compound, space group, case, functional, remark, calculated band gap [eV], expt.
TiS3, P21/m, +1.5% shear strain between [010] and [001], GLLB-SC, -, 0.7, unstrained TiS3 (P21/m): band gap = 1.0 eV
monoclinic AgCNS, -, uniaxially strained by -1.5% along [100], mBEEF, -, 2.9, "AgCNS (C2/c): band gap = 3.4 eV (powder, nanostructure, diffuse reflectance)"
orthorhombic TaSr2NO3, "Immm, no. 71", under an applied pressure of 8 GPa, M11, -, 7.0, -
orthorhombic AlAuO2, "Pna21, no. 33", -, DFT (PBEsol), -, 1.8, -
Ruddlesden-Popper Zr3Ba4S10, "I4/mmm, no. 139", uniaxially strained by +1.5% along [110], DFT-LDA, -, 0.2, -
orthorhombic Ga4BaO7, "Pmn21, no. 31", "(001) in-plane biaxial strain of +1%, no out-of-plane cell relaxation", HSE06 hybrid DFT, -, 4.6, -
hexagonal CuY3Mg3Si2, "P-62m, no. 189", -, HSE06 hybrid DFT, -, 0.0, -
Y4S3O4, Amm2, at 4.5 GPa, HSE06 hybrid DFT, -, 3.3, -
rhombohedral BeRb4AsP, "R3m, no. 160", using the Cs4BeAsP cell parameters, r2SCANh, -, 1.3, -
trigonal InCuRbF6, "P312, no. 149", -, HSE06 hybrid DFT, -, 0.0, -
trigonal CuPdCoFe3, "P3m1, no. 156", -, HISS, -, 0.0, -
monoclinic ScSb3Se4TeS, "Pm, no. 6", -, HSE06+D3, -, 0.7, -
FeSi, Pm-3m, "+1.5% biaxial strain in the (111) plane, other dimensions held", DFT (PBEsol), -, 0.0, "unstrained FeSi (cubic, P213): band gap = 0.06 eV (approximate, below 100 K; gap closes at higher temperature)"
rhombohedral Ni2Ir2Ru3, "R-3m, no. 166", -, DFT (PBEsol), -, 0.0, -
Pb4Sn3S6Se, Cm, "+2% uniaxial strain along [010], other dimensions held", HSE06 hybrid DFT, "doubtful: a control may not isolate what it is meant to, or may not be quite as described", 0.5, -
Fe7Ni, Pmmm, -1.5% biaxial strain in the (001) plane, optPBE-vdW, -, 0.0, -
rhombohedral PtCoF6, "R-3, no. 148", -, vdW-DF-C09, -, 0.2, -
alpha-N, "Pa-3, no. 205", uniaxially strained by -3.6% along [110], HSE06+D3(BJ), -, 9.3, "N2 (Pa-3): optical gap = 8.5 eV (film, 6 K, VUV absorption)"
Bi3SbV4O16, P2, +1.6% biaxial strain in the (100) plane, HSE06 hybrid DFT, -, 3.1, -
MgLa3Ru, Pm-3m, -, WC, -, 0.0, -
rhombohedral ZrTeFI, "R3m, no. 160", -, r2SCAN+rVV10+SOC, -, 0.8, -
A15 Mo3Pt, Pm-3n, +2% biaxial strain in the (001) plane, HSE06 hybrid DFT, -, 0.0, "unstrained Mo3Pt (A15, Pm-3n): band gap = 0 eV (a metal, no gap)"
In4GaB2Sb7, Imm2, -, HSE06 hybrid DFT, -, 0.0, -
tetragonal PdPtRhCr, "P4mm, no. 99", -, vdW-DF-cx, -, 0.0, -